DFT results

SnSi7C8 in #160; SevenNet-l3i5 (machine-learned potential); formation energy -0.07 eV/atom
SnCu2SiO6 in #146; MACE-MPA-0 (machine-learned potential); formation energy -1.49 eV/atom
TiZrSr2O6 in #124; GGA-PBE; formation energy -3.20 eV/atom
HfMo2VO8 in P-4m2; r2SCAN meta-GGA; formation energy -2.57 eV/atom
Al2In4P3Sb3 in #156; DFT-LDA (remark: doubtful: it includes the strain energy of another functional's geometry); formation energy -0.15 eV/atom
Bi2Sn2Te5 in #8; GGA-PBEsol; formation energy -0.20 eV/atom
Ta3AlC2 in P63/mmc; rSCAN (remark: doubtful: it includes the strain energy of another functional's geometry); formation energy -0.69 eV/atom
SnSi5C2Ge4 in #6; LAK (remark: doubtful: it includes the strain energy of another functional's geometry); formation energy 0.42 eV/atom
TaSiC2 in #156; AM05 (remark: doubtful: it includes the strain energy of another functional's geometry); formation energy 0.07 eV/atom
zirconium titanate in #119; MACE-MPA-0 (machine-learned potential); formation energy -3.33 eV/atom; vs experiment: ZrTiO4 (alloy, Pbcn): formation enthalpy = -2024 kJ/mol (298 K, oxide-melt solution calorimetry)
NbLaBa2Se6 in #12; GGA-PBE; formation energy -1.50 eV/atom
GdFeNi3B in P6/mmm; PBE+U; formation energy -0.36 eV/atom
SmNi2As2 in P4/nmm; GGA-PBE; formation energy -0.82 eV/atom
SnAgHf in #189; GGA-PBEsol; formation energy -0.16 eV/atom
AuFe2Mn in #25; r2SCAN meta-GGA (remark: not the ground state; doubtful: it includes the strain energy of another functional's geometry); formation energy -0.01 eV/atom
AlCuSb2P2 in #5; GGA-PBEsol; formation energy -0.02 eV/atom
CrMnPt2Cd2 in R3m; GGA-PBE (remark: not the ground state); formation energy 0.09 eV/atom
Ga2CS in #160; PET-MAD-S 1.6 (machine-learned potential); formation energy -0.19 eV/atom
NbTaC2 in #174; GGA-PBEsol; formation energy -0.11 eV/atom
PbSi5C4Ge2 in #146; r2SCAN meta-GGA; formation energy 0.32 eV/atom
Al2Ga2B3As7 in #119; PET-MAD-S 1.6 (machine-learned potential); formation energy -0.16 eV/atom
BiCuSe2 in #160; SevenNet-0 (machine-learned potential); formation energy -0.18 eV/atom; vs experiment: BiCuSe2 (phase not stated): formation enthalpy = -105.9 kJ/mol, or -0.2744 eV/atom (298 K, EMF)
BiGe2GaSe5 in P3m1; r2SCAN meta-GGA (remark: doubtful: it includes the strain energy of another functional's geometry); formation energy -0.29 eV/atom
AlInN2 in #12; PET-MAD-S 1.6 (machine-learned potential); formation energy -0.50 eV/atom
Ga5In3Se6S2 in #156; r2SCAN+D4 (remark: doubtful: it includes the strain energy of another functional's geometry); formation energy -0.67 eV/atom
NbMoO4 in Cm; GGA-PBE (remark: doubtful: it includes the strain energy of another functional's geometry); formation energy -2.03 eV/atom
Bi2Zn3Pt3 in #25; r2SCAN meta-GGA (remark: doubtful: it includes the strain energy of another functional's geometry); formation energy -0.08 eV/atom
CaCu5-type YCu5 in P6/mmm; GGA-PBEsol; formation energy -0.19 eV/atom
ZrCaAs2 in #166; MACE-MPA-0 (machine-learned potential); formation energy -1.18 eV/atom
Co2Fe2DyB in #35; GGA-PBE; formation energy -0.29 eV/atom
Ga3NPAs in P3m1; revTPSS (remark: doubtful: it includes the strain energy of another functional's geometry); formation energy -0.14 eV/atom
Y2PN in P4/mmm; PET-OMat-S (machine-learned potential); formation energy -1.40 eV/atom